First-principles data

* Ba2CuTeO6 [I4/mmm, #139]: PBEsol average volume per atom 13 Å³ per atom [measured: Ba2CuTeO6 (I4/m): volume = 13.50 Å³/atom (diffraction)]
* Mn2Fe2PtNi5 [P4mm, #99], +1% strain applied along the [001] axis: PBE DOS within ~0.2 eV of EF 1.011 states/eV per atom, near-EF spin polarization -40.57 %, max. atomic spin moment ms 3.345 Bohr magnetons, E_strain 0.403 meV per atom, tension-positive uniaxial stress 0.912 GPa
* rubidium fluorosilicate (Rb2SiF6) [Fm-3m, #225], at the lattice parameters of K2SiF6: PBEsol (remark: doubtful) direction-averaged hole mass mh (harmonic mean) 6.532 m_0
* HFeO2 [Pmn2_1, #31], +2.25% [100]/[001] shear strain: LDA computed electronic band gap 0.0 eV
* Ge3Si3N8 [Imm2], +0.75% biaxial strain in the (100) plane: r2SCAN cell parameter a 5.616 angstrom, unit-cell parameter b 5.696 angstrom, c-axis length 8.040 angstrom, ρ_calc 5.348 g cm⁻³, average distance from each atom to its closest neighbor 1.862 angstrom, shortest Si nearest-neighbour distance 1.792 angstrom
* InGa2AsSb2 [Cm, #8], under uniaxial strain of +2.4% in the [100] direction, other dimensions fixed: PBEsol average distance from each atom to its closest neighbor 2.586 angstrom, shortest Sb nearest-neighbour distance 2.632 angstrom, maximum distance from Sb to its first-shell neighbors 2.851 angstrom
* V4Ni4B2Si5 [I4/mmm]: PBE E_f -0.3 eV atom⁻¹
* Al3PAs2 [P3m1], -1.2% biaxial strain in the (0001) plane: r2SCAN computed min. direct gap 2.867 eV